Task: estimate the r2SCAN+rVV10 result for Tl2AgZnBr5 [Cmc21].
Answer: cell volume per atom 29.5 Å^3/atom

Q: What does r2SCAN+rVV10 give for UNaO<sub>3</sub>Cl [P2<sub>1</sub>/m]?
A: The cell volume per atom is 17.8 Å^3/atom.

Task: estimate the DFT-r2SCAN result for CaPd<sub>4</sub>P<sub>2</sub> (calcium palladium phosphide) [Cmmm].
Answer: cell volume per atom 16.0 Å^3/atom

Q: What does r2SCAN+U give for magnetoplumbite-type Fe<sub>12</sub>LaO<sub>19</sub>?
A: The cell volume per atom is 10.8 Å^3/atom.

Q: What does DFT-r2SCAN give for Cu<sub>4</sub>ZrS<sub>4</sub> (copper zirconium sulfide) [I-42m]?
A: The cell volume per atom is 18.4 Å^3/atom.

Task: estimate the DFT-r2SCAN result for Hf3Ni2Au3 [P-62m].
Answer: cell volume per atom 17.0 Å^3/atom

Q: What does DFT-r2SCAN give for Heusler InAg<sub>2</sub>Li?
A: The cell volume per atom is 17.7 Å^3/atom.
When it is measured, the volume is 17.72 Å³/atom (diffraction).

Q: What does DFT-r2SCAN give for Hf<sub>4</sub>SiN<sub>3</sub> [P6<sub>3</sub>/mmc]?
A: The cell volume per atom is 13.2 Å^3/atom.

Q: What does DFT-r2SCAN give for CrMn<sub>2</sub>Pt<sub>9</sub> intermetallic [P4/mmm]?
A: The cell volume per atom is 14.9 Å^3/atom.

Task: estimate the DFT-r2SCAN result for NbPdCu intermetallic [P-6m2].
Answer: cell volume per atom 14.7 Å^3/atom

Task: estimate the DFT-r2SCAN result for Ho<sub>2</sub>Pd<sub>2</sub>In intermetallic [P4/mbm].
Answer: cell volume per atom 21.4 Å^3/atom

Q: What does DFT-r2SCAN give for UIrGe2 [Immm]?
A: The cell volume per atom is 19.3 Å^3/atom.

Q: What does DFT-r2SCAN give for Mo6Fe7 [R-3m]?
A: The cell volume per atom is 13.3 Å^3/atom.

Task: estimate the r2SCAN+rVV10 result for BaLaO2I [P21/m].
Answer: cell volume per atom 27.5 Å^3/atom

Q: What does DFT-r2SCAN give for MgAu<sub>6</sub>Zn<sub>5</sub> intermetallic [Cmmm]?
A: The cell volume per atom is 15.9 Å^3/atom.

Q: What does r2SCAN+rVV10 give for CeBr<sub>2</sub>Cl<sub>2</sub> [P2/c]?
A: The cell volume per atom is 33.0 Å^3/atom.

Q: What does DFT-r2SCAN give for Ti8Co2PdSb4 [I-42m]?
A: The cell volume per atom is 17.6 Å^3/atom.

Task: estimate the r2SCAN+rVV10 result for Ba3Bi2F [Cmcm].
Answer: cell volume per atom 35.6 Å^3/atom

Task: estimate the r2SCAN+rVV10 result for RbZnSb [P-6m2].
Answer: cell volume per atom 32.9 Å^3/atom

Q: What does DFT-r2SCAN give for LaAgIn<sub>6</sub> intermetallic [Cmmm]?
A: The cell volume per atom is 25.9 Å^3/atom.

Task: estimate the r2SCAN+rVV10 result for PtRb<sub>2</sub>TeS [Imm2].
Answer: cell volume per atom 30.1 Å^3/atom

Q: What does r2SCAN+rVV10 give for La4BiTeSe2 [P2/m]?
A: The cell volume per atom is 31.5 Å^3/atom.

Task: estimate the r2SCAN+rVV10 result for Th<sub>2</sub>H<sub>2</sub>TeS<sub>2</sub> [R-3m].
Answer: cell volume per atom 21.7 Å^3/atom

Q: What does DFT-r2SCAN give for Pd<sub>8</sub>Ga<sub>2</sub>Ge (palladium gallium germanide) [Immm]?
A: The cell volume per atom is 15.0 Å^3/atom.